When K2PdBr4 (P4/mmm) is measured, the optical gap is 1.82 eV (single crystal, 8 K, optical absorption).
Q: What does PW91 give for tetragonal K2PdBr4 (P4/mmm)?
A: The computed largest energy gap near the Fermi level is 1.750 eV and the computed energy of the lowest unoccupied state relative to the highest occupied state is 1.090 eV.

Q: What does PET-MAD-S 1.6 (machine-learned potential) give for rhombohedral Cs3RbBr2I2 (R-3m)?
A: The single-crystal elastic constant C44 is 9.06 GPa.

Q: What does LDA give for a two-dimensional structure of rhombohedral Sb2STe2 (R3m) (2 layers)?
A: The computed lowest direct band-gap energy E_dir is 0.321 eV.

Task: estimate the r2SCAN result for a magnesium-for-silicon substitution (site 1 of 5) in monoclinic Si5C (C2/m) (1 in 20).
Answer: density of states within about 0.4 eV of the Fermi energy 0.123 states/eV per atom

Task: estimate the PBEsol result for tetragonal Cr2In (I4/mmm).
Answer: E_form 0.27 eV/atom

Task: estimate the PBEsol result for orthorhombic GeSiO4(100) surface (Pmn21) (8.4 Å film).
Answer: computed lowest direct band-gap energy E_dir 1.074 eV

Task: estimate the PBEsol result for tetragonal Pb2SeS(110) surface (P4/mmm) (12.2 Å film) (remark: doubtful: it includes the strain energy of another functional's geometry).
Answer: specific surface energy 0.22 J m⁻²

Task: estimate the r2SCAN result for tetragonal Sc2Ni2Sn(100) surface (P4/mbm) (7.0 Å film).
Answer: density of states within about 0.2 eV of the Fermi energy 0.664 states/eV per atom

Q: What does PET-OMat-S (machine-learned potential) give for the (100) surface of Pt2GeSi (Pmn21) (3.6 Å film)?
A: The specific surface energy is 0.83 J m⁻².

Experimentally, SiO2 (amorphous) has a mean surface energy of 0.259 J/m² (296 K, surface enthalpy, dried precipitated silica gel, heat of solution calorimetry).
Q: What does PBE give for the (100) surface of low cristobalite (SiO2) (7.6 Å film)?
A: The specific surface energy is 0.52 J m⁻².

Q: What does PBE give for trigonal Hg2SeTe(11-20) surface (P3m1) (6.9 Å film)?
A: The nearest-neighbor distance averaged over all atoms is 2.702 Å, the distance between the top and bottom atomic planes of the slab is 5.064 Å and the separation of the closest pair of atoms is 2.632 Å.

Measurements on SnSe (orthorhombic (GeS-type, Pnma)) find an electron affinity of 4.03 eV ((100) face, photoemission plus optical absorption).
Task: estimate the HSE06@PBE result for a sheet of alpha-SnSe (Pnma) (4 layers) (remark: doubtful: the step to a band edge, which was taken from another method's bands, may not hold here).
Answer: electron affinity 3.44 eV

Task: estimate the PBE result for a sheet of CoNiBr4 (C2/m) (1 layer).
Answer: maximum spin magnetic moment on a single atom 2.457 Bohr magnetons

Measurements on PbS (Fm-3m) find an electron affinity of 4.6 eV (300 K).
Q: What does HSE06 give for rock salt PbS(001) surface (14.9 Å film)?
A: The electron affinity is 3.28 eV.

Task: estimate the PET-OMAD-S (machine-learned potential) result for zinc blende AlP(110) surface (F-43m) (17.4 Å film).
Answer: specific surface energy 1.02 J m⁻²

Task: estimate the PBE result for S substituting for As (site 2 of 2) in Ga2PAs (R3m) (1 in 8) (remark: doubtful: it includes the strain energy of another functional's geometry).
Answer: ΔE_sub 0.17 eV

Task: estimate the AM05 result for the (100) surface of YAlSi (Cmcm) (4.0 Å film).
Answer: WF 3.15 eV

Q: What does r2SCAN give for P substituting for Si (site 4 of 6) in Sn2Si3 (R3m) (16.7% P)?
A: The density of states within about 0.4 eV of the Fermi energy is 0.287 states/eV per atom.

Q: What does r2SCAN give for orthorhombic Ta2NbSi6(001) surface (C222) (13.1 Å film)?
A: The density of states within about 0.2 eV of the Fermi energy is 0.614 states/eV per atom.

In the lab, SnAu (P63/mmc) shows a band gap of 0 eV (B8_1, a metal, no gap).
Q: What does r2SCAN give for NiAs-type SnAu?
A: The computed E_g is 0.00 eV.

Task: estimate the WC result for trigonal Ga2AlNP2(11-20) surface (P3m1) (5.5 Å film) (remark: doubtful: it includes the strain energy of another functional's geometry).
Answer: specific surface energy 0.82 J m⁻²

Task: estimate the r2SCAN result for zinc blende FeN(110) surface (F-43m) (9.0 Å film) (remark: doubtful: it includes the strain energy of another functional's geometry).
Answer: specific surface energy 1.81 J m⁻²

Q: What does PBE give for tetragonal Fe2CoPd(110) surface (P4/mmm) (7.8 Å film)?
A: The specific surface energy is 1.98 J m⁻².

Task: estimate the PBEsol result for monoclinic NiCu5(100) surface (C2/m) (6.1 Å film).
Answer: density of states within about 0.2 eV of the Fermi energy 0.490 states/eV per atom

Task: estimate the r2SCAN result for a (100) thin film of Nb2C (about 11 Å thick).
Answer: density of states within about 0.2 eV of the Fermi energy 0.587 states/eV per atom

Task: estimate the PET-OMat-S (machine-learned potential) result for the (001) surface of GeSi2 (C2/c) (16.2 Å film, hydrogen-capped).
Answer: surface energy referenced to the bulk and molecular H2 0.105 J m⁻²

Task: estimate the PW91 result for monoclinic Be3ZnSTeSe2 (Cm).
Answer: hole effective mass m_h* harmonically averaged over directions 0.357 m₀

Q: What does PBEsol give for monoclinic W2MoSi4Ge2 (C2)?
A: The ΔE_mix vs. C222 W2MoSi6 and C222 W2MoGe6 is 27.82 meV atom⁻¹.

Q: What does PBE give for a (001) thin film of NiAl (about 10 Å thick (on the ordered crystal's own axes), with Sn for the outermost Al)?
A: The nearest-neighbor distance averaged over all atoms is 2.487 Å, the height difference Δz between the highest and lowest atoms is 9.223 Å and the first-neighbor distance from a substitutional site to the film's host atoms is 2.674 Å.

Q: What does r2SCAN+D3(BJ) give for a sheet of alpha-PtO2 (P-3m1) (2 layers)?
A: The average electron effective mass is 1.08 m₀.

Q: What does r2SCAN give for the (010) surface of In3GaP4 (Cm) (6.1 Å film)?
A: The electron affinity is 4.59 eV.

Task: estimate the LDA result for a neutral nitrogen vacancy defect (site 1 of 3) in trigonal Sc5InN6 (P-3m1) (48-atom cell).
Answer: computed largest energy gap near the Fermi level 0.205 eV and computed energy of the lowest unoccupied state relative to the highest occupied state 0.000 eV